SrCaZr2O6 (Pmn21) by TM (remark: doubtful: it includes the strain energy of another functional's geometry) => E_f -3.41 eV/atom
MnCo4Ge6 (#121) by vdW-DF-cx => net spin moment 0.42 μB per atom
Rb2MnFeC6N6 (#225), -0.5% uniaxial strain along [111] by hybrid DFT (HSE06) => maximum site-projected spin moment 1.003 μ_B
ordered Sn0.75Ge0.25Te (#13) by PET-OMat-S (machine-learned potential) => volume 31.8 A^3/atom
FeTe (iron monotelluride) (#194) by rSCAN => E_f 0.09 eV/atom
ScCuP2Se6 (#163) by Hartree-Fock => calculated band-gap energy 8.47 eV
Ti7Cr (#139) by DFT (PBEsol) => calculated band-gap energy 0.00 eV
BaGa2SnO6 (#123) by hybrid DFT (HSE06) => calculated band-gap energy 0.00 eV
Mo5Al2C3 (#166), on the lattice of V5Al2C3 by DFT (r2SCAN) => nearest-neighbor distance averaged over all atoms 2.171 Å, mean radius of the first coordination shell around the molybdenum site 2.073 Å
Ta6NbMo5 (Immm) by HSEsol => volume 16.4 A^3/atom
BeCu2GeS4 (#82), -1.5% biaxial strain in the (001) plane by DFT (PBEsol) => median energy of optical transitions 4.551 eV, E_strained − E_unstrained 3.079 meV atom⁻¹, mean in-plane stress (negative in compression) -1.881 GPa
TiSnS2Se2 (#8) by r2SCAN+D3(BJ) => E_f -0.91 eV/atom
Sc2NbB6 (#191) by rSCAN => DOS near E_F (about ±0.2 eV) 0.175 states/eV per atom
Ta4Fe2NiPtSn4 (#82) by DFT (PBEsol) => volume 17.9 A^3/atom
Ag6Ge2O7 (#4), +2% uniaxial strain along [001] by DFT (r2SCAN) => volume 14.6 A^3/atom; vs observed: unstrained Ag6Ge2O7 (P21): volume 14.50 Å³/atom (diffraction)
Ge2SnSiO8 (Pmmm), -1% uniaxial strain along [001] by GW (G0W0 from PBEsol) => calculated band-gap energy 3.87 eV
VZrS2Se2 (#12) by DFT (LDA) => calculated band-gap energy 0.00 eV
ScNiCoGe (#216), at 15 GPa by MS-B86bl => volume 12.2 A^3/atom
ordered Zr0.75Ti0.25Se (#43) by DFT (r2SCAN) => DOS near E_F (about ±0.4 eV) 0.468 states/eV per atom
MoAgCl6 (#148), -1% uniaxial strain along [1-100] by DFT (PBEsol) => DOS near E_F (about ±0.2 eV) 0.555 states/eV per atom, spin polarisation near the Fermi level 96.86 %, maximum site-projected spin moment 0.743 μ_B, E_strained − E_unstrained 0.193 meV atom⁻¹, applied uniaxial stress (σ > 0 for tension) -0.305 GPa
MnFe3PdNi5 (Pmm2) by DFT (LDA) => calculated band-gap energy 0.00 eV
Fe5Ga (#123) by LDA (VWN) => net spin moment 1.89 μB per atom
Nb9AsO25 (#85), -1.5% uniaxial strain along [110] by r2SCAN+rVV10 (remark: doubtful) => conduction-band effective mass 0.99 mₑ
BiInSe2Te (R-3m) by PET-OMat-S+D3(BJ) (machine-learned potential) (remark: without LO-TO splitting) => highest optical phonon frequency at Γ 181 cm^-1